Calculated properties

TiSc$_2$NiO$_6$ (R3, rhombohedral)
functional: r²SCAN+U
calculated least direct gap: 3.59 eV

AgHgInI6 (C2)
functional: DFT (PBE)
calculated least direct gap: 2.00 eV

LiGe$_2$N$_3$ (Cmc2$_1$, orthorhombic)
functional: hybrid DFT (HSE06)
calculated least direct gap: 4.38 eV
expt.: band gap 4.16 eV

vacancy-ordered double perovskite K2TiCl6 (Fm-3m)
functional: hybrid DFT (HSE06)
calculated least direct gap: 3.41 eV

Ho$_3$AsS$_6$ (R3, rhombohedral)
functional: hybrid DFT (HSE06)
remark: 4f levels left out
calculated least direct gap: 2.78 eV

Mn$_2$Mg$_5$O$_8$ (Immm, orthorhombic)
functional: PBE+U
calculated least direct gap: 1.14 eV

SiB$_4$CO$_6$ (F$\bar{4}$3m, cubic)
functional: hybrid DFT (HSE06)
calculated least direct gap: 5.63 eV

AuCsO (Cmcm, orthorhombic)
functional: hybrid DFT (HSE06)
calculated least direct gap: 2.62 eV

Bi$_2$S$_3$ (R$\bar{3}$m, rhombohedral)
functional: HSE06+D3
calculated least direct gap: 1.11 eV
density: 6.90 g/cm³
expt.: Bi2S3 (Pnma): smallest direct gap 1.7 eV (electrodeposited film); Bi2S3 (orthorhombic, Pnma): density 6.78 g/cm³ (298 K)

TiLi$_2$Cl$_4$ (Imma, orthorhombic)
functional: r²SCAN+U+rVV10
calculated least direct gap: 2.23 eV

ScTl$_2$KF$_6$ (I4/m, tetragonal)
functional: hybrid DFT (HSE06)
calculated least direct gap: 5.51 eV

PtPb$_2$I$_6$ (P2$_1$/c, monoclinic)
functional: DFT (r2SCAN)
calculated least direct gap: 1.41 eV

monoclinic ScOF (P2$_1$/c, monoclinic)
functional: hybrid DFT (HSE06)
calculated least direct gap: 6.55 eV

AlSiCN (P3m1, trigonal)
functional: hybrid DFT (HSE06)
calculated least direct gap: 4.92 eV

Mg3Cr2O6 (C2/m)
functional: r²SCAN+U
calculated least direct gap: 3.57 eV

(C$_4$H$_4$N$_2$)(C$_2$I$_2$) (P$\bar{1}$, triclinic)
functional: r²SCAN+D4
calculated least direct gap: 2.64 eV

LiV3O4 (I4/mmm)
functional: hybrid DFT (HSE06)
calculated least direct gap: 0.95 eV
density: 5.07 g/cm³

Rb4NbSbCl12 (P4/mmm)
functional: hybrid DFT (HSE06)
calculated least direct gap: 0.45 eV

Li$_4$GeO$_5$ (Pmn2$_1$, orthorhombic)
functional: hybrid DFT (HSE06)
calculated least direct gap: 3.08 eV

antifluorite Mg$_2$Ge (Fm$\bar{3}$m, cubic)
functional: hybrid DFT (HSE06)
calculated least direct gap: 1.79 eV
expt.: smallest direct gap 1.64 eV (antifluorite, E0 transition at k = 0, tentative assignment, electroreflectance)

CrNaH$_4$ (P2$_1$, monoclinic)
functional: hybrid DFT (HSE06)
calculated least direct gap: 4.13 eV

Sc$_2$Se$_3$O$_9$ (P6$_3$/m, hexagonal)
functional: hybrid DFT (HSE06)
calculated least direct gap: 5.91 eV

HfCaN$_2$ (R$\bar{3}$m, rhombohedral)
functional: DFT (PBE)
calculated least direct gap: 1.29 eV

EuSO4 (I41/amd)
functional: DFT (r2SCAN)
calculated least direct gap: 1.33 eV